Calculated properties

Compound & Symmetry & Case & Method & Remark & Result & measured \\
\hline
Be & P63/mmc & at 4 GPa & r2SCAN+rVV10 & - & N(E) within ~0.2 eV of E_F 0.054 states/eV per atom; direction-averaged Drude plasma frequency 5.992 eV; basal-plane Drude plasma energy ħω_p 6.441 eV; Drude ħω_p (c-axis component) 4.974 eV; mean ρ_0 × λ over crystal directions 18.64 10⁻¹⁶ Ω m²; ab-plane ρ × λ 16.50 10⁻¹⁶ Ω m² & - \\
rock-salt lithium bromide & - & - & r²SCAN & - & temperature of fusion (T_fus) 693.0 K & melting point = 823 K (evaluated literature value) \\
chalcopyrite zinc silicon diarsenide & - & - & PBEsol+U & - & m_e* 0.34 mₑ & - \\
YScInN₃ & No. 63 & - & PBE & - & energy relative to the I4mm ordering 7.855 meV/atom; harmonic mean of the directional hole effective masses 0.451 mₑ & - \\
SnSiO4 & P2 & - & PBE & - & a-axis lattice constant 5.853 Å; lattice parameter b 5.143 Å; lattice constant c 9.484 Å; density 3.679 g cm⁻³; nearest-neighbor distance averaged over all atoms 1.724 Å; lattice parameter β (conventional cell) 91.58 degrees & - \\
AgBi₂S₃Br & No. 11 & +2.4% axial strain along [100] at fixed cross-section & MS2 & doubtful & harmonic mean of the directional hole effective masses 0.533 mₑ & - \\
InGa₂AlSe₆ & No. 146 & - & PBE & - & cell volume per atom 23.1 Å^3/atom & - \\
elpasolite caesium lithium yttrium chloride & No. 225 & - & PBEsol & doubtful & harmonic mean of the directional hole effective masses 1.471 mₑ & - \\
Mg2ZnHgSTe3 & Pmm2 & -0.5% biaxial strain in the (001) plane & HSE06@PBE & - & calculated minimum direct energy gap 1.405 eV & - \\
CaCu5-type GdCo₅ & - & - & SevenNet-0 (machine-learned potential) & - & cell volume per atom 13.9 Å^3/atom & volume = 14.12 Å³/atom (diffraction) \\
Hf5C2N3 & I4/mmm & - & PET-OMat-S (machine-learned potential) & without LO-TO splitting & ω_max(Γ) 604 cm^-1 & - \\
Si2GeSb4 & P21/m & - & r2SCAN+D3(BJ) & doubtful: it includes the strain energy of another functional's geometry & formation enthalpy 0.42 eV atom⁻¹ & - \\
Y3Sc2BN6 & P2/m & - & PET-OMat-S (machine-learned potential) & - & softest optical mode frequency at q = 0 (negative if unstable) -699.0 cm^-1 & - \\
MgTi₂CrO₆ & No. 1 & - & PBE+U & - & maximum local spin moment 3.650 μ_B & - \\
HfRh₃ & No. 221 & -3.6% (001) biaxial strain & r2SCAN+SOC & - & N(E) within ~0.2 eV of E_F 0.835 states/eV per atom; mean Fermi speed 4.552 10⁵ m/s; energy relative to the unstrained structure 48.44 meV/atom; ⟨σ_∥⟩ (tension positive) -15.01 GPa & - \\
ordered Mg₀.₅Zn₀.₅Se & No. 156 & -0.8% (0001) biaxial strain & PBEsol & - & cell volume per atom 23.9 Å^3/atom & - \\